First-principles data

beta1-trinickel silicide by r2SCAN → net magnetization 0.00 μB/atom
Cu₂SiSe₃ (P3₁, No. 144) by HSE06 → calculated minimum direct energy gap 1.26 eV
GaCd₂AgTe₄ (I-42m, No. 121) by r2SCAN+rVV10 → formation energy -0.40 eV per atom
V2O3(SO4)2 (C2/c) by r2SCAN+rVV10 → formation energy -1.90 eV per atom
ordered Mg₀.₅Hg₀.₅Se (Pmn2₁, No. 31) by evGW0 from r2SCAN → minimum direct band gap (evGW0) 1.69 eV
ScB₃O₆ (C2, No. 5) by HSE06 → mean atomic volume 11.6 Å³/atom
theta-dinickel silicide (P6₃/mmc, No. 194) by PBEsol → net magnetization 0.00 μB/atom
GeSe₂O₈ (C2/c, No. 15) by r2SCAN+rVV10 → κ_lat along the a axis at 300 K from the phonon Boltzmann equation in r2SCAN 3.37 W/mK, lattice thermal conductivity along the b axis at 300 K (BTE, r2SCAN) 1.32 W/mK, c-axis phonon thermal conductivity κph at T = 300 K (Boltzmann transport equation, r²SCAN meta-GGA) 7.01 W/mK, Λ at κ_cum/κL = 0.5 (r2SCAN phonon BTE, 300 K) 17.5 nm, r2SCAN-BTE orientationally averaged lattice thermal conductivity at 300 K in the isotopically pure limit 3.07 W/mK, four-phonon (4ph) share of scattering among the phonons responsible for heat transport at 300 K from the Peierls–Boltzmann equation in r2SCAN 15.2 %
BiLaO₄ (C2/c, No. 15) by perturbation theory (r2SCAN) → optical dielectric constant (AMSET input) 5.0
chalcopyrite silver gallium diselenide, temperature: 900, bands: hse06, doping: 19 by r2SCAN's bands fitted to HSE06's (with spin-orbit coupling) → band gap (+) or band overlap (−) of the band structure used, in HSE06 with SOC 1.35 eV
Be₂Zr₃B₄ (C2/m, No. 12) by r2SCAN → second-highest principal plasma energy divided by the highest 0.98, planar-surface αs 48 %, daylight transmittance at a film thickness of 200 nm 0.00 %, plasmonic quality factor −ε1/ε2 at 555 nm 0.00, reflectivity at 555 nm 39 %, reflectance difference between polarizations at 555 nm 5 points
Sc2NH (P3m1) by r2SCAN+rVV10 (remark: the magnetic order is undecided) → net magnetization 0.17 μB/atom
InMgSc (P6₃/mmc, No. 194) by anisotropic Eliashberg theory in r2SCAN → superconducting transition temperature from anisotropic Eliashberg theory in r2SCAN, including any correction for spin-orbit coupling 0.0 K
V2ZnC (P63/mmc), (0001) surface by r2SCAN → surface energy 1.94 J/m^2
InMg₂AsN₄ (Pmn2₁, No. 31) by r2SCAN → r2SCAN-BTE phonon thermal conductivity at 300 K, maximised over all directions 40.35 W/mK
monoclinic FeAsO4 (P21/c) by HSE06 → calculated minimum direct energy gap 4.17 eV
calcite-type gallium borate by r2SCAN → mean atomic volume 8.6 Å³/atom; vs measured: volume = 8.53 Å³/atom (100 K, diffraction)
Zn₂AgBO₄(114) slab (I-42m, No. 121) by r2SCAN → surface energy 1.04 J/m^2
Zn₂BaSb₂ (Pnma, No. 62) by r2SCAN → formation energy -0.67 eV per atom
ZnCd₂(110) slab (Fm-3m, No. 225) by r2SCAN → electron work function 4.08 eV
SnCoY(101) slab (Pnma, No. 62) by r2SCAN → electron work function 3.35 eV
BaSrTi2O6 (I4mm) by HSE06 (remark: without LO-TO splitting) → top zone-centre optical mode 826 cm⁻¹
AuTa₂(111) slab (P4₂/mnm, No. 136) by r2SCAN → surface energy 2.50 J/m^2
Sn₂Zn₂Sb₃P (C2, No. 5) by r2SCAN+rVV10 → formation energy -0.11 eV per atom
SnSi2O6 (C2/c) by HSE06 → calculated minimum direct energy gap 5.33 eV, calculated band gap in the presence of spin-orbit coupling 5.26 eV
Ta₂HfTe₆ (C2/m, No. 12) by r2SCAN+rVV10 → mean atomic volume 28.0 Å³/atom
Ba2Ru3O10 (C2/m) by r2SCAN → largest site-resolved magnetic moment 1.12 μ_B, magnetisation μ0M 0.01 T, absolute DOS spin polarization at EF 4 %
Ni3N (P6322) by r2SCAN → mean atomic volume 9.6 Å³/atom
Pt₂LaCaP₂ (P-6m2, No. 187) by r2SCAN → net magnetization 0.00 μB/atom
orthorhombic calcium hafnate by HSE06 → calculated minimum direct energy gap 6.17 eV
Ti₄Ni₁₅O₂₄ (P-3m1, No. 164) by Boltzmann equation in r2SCAN+U (remark: without scattering by spins) → r2SCAN+U Boltzmann-transport phonon thermal conductivity anisotropy factor (highest/lowest direction) at T = 300 K 1.08, lowest directional κL at 300 K (r2SCAN+U, phonon BTE) 14.69 W/mK, r2SCAN+U BTE lattice thermal conductivity κ_lat at 300 K, averaged over x, y and z 15.43 W/mK
RaTeO₄ (Pbcn, No. 60) by r2SCAN → formation energy -1.92 eV per atom